- Ru$_3$Al in Fm$\bar{3}$m, No. 225: LDA N(E) within ~0.2 eV of E$_F$ 1.299 states/eV per atom, ⟨v$_F$⟩ 1.798 10⁵ m/s, maximum atom-resolved spin moment 0.009 Bohr magnetons
- CoTi$_3$ in P4/mmm, No. 123: PET-OMat-S (machine-learned potential) (remark: without LO-TO splitting) maximum zone-center phonon frequency (no LO-TO splitting) 272 cm-1
- SrGaGeH in P3m1, +3% biaxial strain in the (0001) plane: PET-MAD-S 1.6 (machine-learned potential) mean atomic volume 19.9 Å^3/atom
- cristobalite-like BPO$_4$, +2% (100) biaxial strain: PBEsol CBM effective mass 0.58 m0
- ZrHfC$_2$ in P$\bar{6}$m2, No. 187: PBEsol mean atomic volume 14.8 Å^3/atom
- orthorhombic SiS$_2$, uniaxial strain ε = +3.6% along [100]: GW (G0W0@LDA) calculated band gap E$_g$ 4.34 eV
- antifluorite Na$_2$Te: PBEsol (remark: without LO-TO splitting) maximum zone-center phonon frequency (no LO-TO splitting) 157 cm-1
- SrAs$_2$O$_6$ in P$\bar{3}$1m, No. 162: PET-OMAD-S (machine-learned potential) C44 43.81 GPa, Hill-averaged Poisson ratio 0.283, longitudinal acoustic velocity (polycrystalline average) 6.272 km/s, polycrystalline shear wave velocity 3.448 km/s, θ$_D$ from the mean sound velocity 490.2 K
- delafossite ScCuO$_2$ in R$\bar{3}$m, No. 166, +3% (10$\bar{1}$0) biaxial strain: HSE03 calculated band gap E$_g$ 3.26 eV [experiment: unstrained ScCuO2 (3-layer polytype, R-3m): optical gap 3.88 eV (powder, UV-vis absorption spectra)]
- rock salt SrS, +0.75% (001) biaxial strain: PBE harmonic average of the effective mass of holes over crystal directions 0.526 m0
- blue gold (AuIn$_2$), -2% (001) biaxial strain: LDA+SOC N(E) within ~0.2 eV of E$_F$ 0.346 states/eV per atom, ⟨v$_F$⟩ 10.95 10⁵ m/s
- YGaN$_2$ in P3m1, No. 156, -3% (0001) biaxial strain: PBE CBM effective mass 0.16 m0
- rock-salt ZrC in Fm-3m, +2.25% biaxial strain in the (001) plane: PBEsol D$_{calc}$ 6.504 g cm⁻³, nearest-neighbor distance averaged over all atoms 2.313 Å, shortest C nearest-neighbour distance 2.313 Å, longest C–neighbour distance in the first coordination sphere 2.387 Å, lattice strain perpendicular to the (001) planes -0.918 % [experiment: unstrained ZrC (fcc, Fm-3m): density 6.7 g/cm³]
- TiNbN$_2$ in P$\bar{6}$m2, No. 187: PBEsol room-temperature resistivity 34.2 μΩ·cm
- zinc blende AlAs in F$\bar{4}$3m, No. 216, -1.5% (001) biaxial strain: PBEsol D$_{calc}$ 3.764 g cm⁻³, nearest-neighbor distance averaged over all atoms 2.445 Å, shortest Al nearest-neighbour distance 2.445 Å, longest Al–neighbour distance in the first coordination sphere 2.445 Å, lattice strain perpendicular to the (001) planes 1.478 % [experiment: unstrained AlAs (cubic, F-43m): density 3.76 g/cm³ (300 K)]
- LaCu$_2$Si$_2$ in I4/mmm, No. 139: PBEsol mean atomic volume 16.6 Å^3/atom